Simulation summary

Q: What does HSE06+D3 give for 1T-vanadium dichloride?
A: The computed band gap is 4.31 eV.

Task: estimate the rev-vdW-DF2 result for lithium strontium aluminum fluoride (LiSAF).
Answer: computed band gap 7.35 eV
When it is measured, the optical gap is 10.4 eV (optical absorption edge).

Task: estimate the DD-RSH-CAM with spin-orbit coupling result for tetragonal iron trigallide [P4_2/mnm, no. 136] (r2SCAN-optimized structure).
Answer: computed band gap 0.67 eV

Q: What does SCAN give for orthorhombic zinc monoantimonide [Pbca, no. 61]?
A: The computed band gap is 0.06 eV.
Measurements on it find a band gap of 0.48 eV (single crystal).

Q: What does RPBE give for rhombohedral barium orthovanadate [R-3m, no. 166]?
A: The computed band gap is 3.67 eV.
As measured, it has an optical gap of 4.0 eV (rhombohedral, fundamental absorption boundary, optical absorption).

Task: estimate the mBJ result for orthorhombic iridium(IV) sulfide [Pnma, no. 62] (r2SCAN-optimized structure).
Answer: computed band gap 0.80 eV
When it is measured, the optical gap is 0.9 eV (298 K).

Task: estimate the PBE0 result for K2FeGe3Se8 [P21] (on the r2SCAN+rVV10 structure).
Answer: computed band gap 2.88 eV
Experimentally, it has a band gap of 1.95 eV (monoclinic).

Task: estimate the r2SCANh result for orthorhombic Cs2Ba3(P2O7)2 [P2_12_12_1, no. 19] (r2SCAN-optimized structure).
Answer: computed band gap 6.38 eV

Q: What does evGW0 give for rhombohedral NaInSe2 [R-3m, no. 166] (r2SCAN-optimized structure)?
A: The computed band gap is 2.38 eV.

Q: What does r2SCAN-L give for Pb4Ga4GeS12 [P-421c]?
A: The computed band gap is 2.50 eV.
In experiments on it, the band gap is 2.35 eV (tetragonal, approximate).

Task: estimate the evGW0 result for hexagonal In2BP3O12 [P6_3/m, no. 176] (r2SCAN-optimized structure).
Answer: computed band gap 7.86 eV

Task: estimate the G0W0 from HSE06 result for cotunnite-type tin(II) chloride [Pnma, no. 62] (structure from r2SCAN with the rVV10 vdW correction).
Answer: computed band gap 4.99 eV
When it is measured, the band gap is 3.9 eV (300 K, diffuse reflectance).

Task: estimate the AM05 result for orthorhombic calcium tantalum oxynitride [Pmc2_1, no. 26].
Answer: computed band gap 1.64 eV
In experiments on CaTaO2N (orthorhombic perovskite, Pnma), the band gap is 2.4 eV (powder, diffuse reflectance).

Task: estimate the r2SCAN, corrected for spin-orbit coupling result for PbCl2-type thorium(IV) sulfide.
Answer: computed band gap 1.35 eV

Q: What does PBE0 give for orthorhombic Ba8Sn4S15 [Pca2_1, no. 29]?
A: The computed band gap is 3.66 eV.
When it is measured, the band gap is 2.31 eV (orthorhombic).

Task: estimate the r2SCANh result for weissbergite (TlSbS2) [P-1].
Answer: computed band gap 2.22 eV
Experimentally, TlSbS2 (P-1) has a band gap of 1.67 eV (direct).

Q: What does CAM-B3LYP give for rhombohedral indium(III) hydroxide [R-3, no. 148] (r2SCAN-optimized structure)?
A: The computed band gap is 7.71 eV.
Experimentally, In(OH)3 (Im-3) has a band gap of 5.17 eV.

Task: estimate the AM05 result for beta-triniobium octabromide (remark: it relaxed far from the starting structure).
Answer: computed band gap 0.11 eV
As measured, Nb3Br8 (R-3m) has an optical gap of 0.37 eV (layer-dimerized low-temperature phase, single crystal, FTIR transmission spectroscopy).

Task: estimate the revTPSS result for monoclinic K3Ta2AsS11 [Cc, no. 9].
Answer: computed band gap 1.99 eV
As measured, K3Ta2AsS11 (Cc) has an optical gap of 2.21 eV (powder, electronic absorption spectroscopy).

Q: What does QSGW give for rock-salt lithium bromide (r2SCAN-optimized structure)?
A: The computed band gap is 8.65 eV.
As measured, it has a band gap of 7.95 eV (NaCl structure).

Q: What does HSEsol give for stibnite antimony sulfide?
A: The computed band gap is 1.76 eV.
Measurements on it find a band gap of 1.72 eV (orthorhombic, 298 K, direct).

Q: What does B3LYP give for spinel cadmium chromium sulfide [Fd-3m, no. 227] (r2SCAN-optimized structure)?
A: The computed band gap is 2.25 eV.
As measured, CdCr2S4 (Fd-3m) has an optical gap of 1.6 eV (spinel, 300 K, approximate).

Task: estimate the r2SCAN0 result for monoclinic Ba2V2Te2O11 [P2_1/m, no. 11] (r2SCAN-optimized structure).
Answer: computed band gap 5.56 eV

Q: What does B3LYP give for monoclinic Tl2Hg3S4 [C2/c, no. 15] (remark: it relaxed far from the starting structure)?
A: The computed band gap is 2.94 eV.
Measurements on it find an optical gap of 2.05 eV (at an unstated temperature).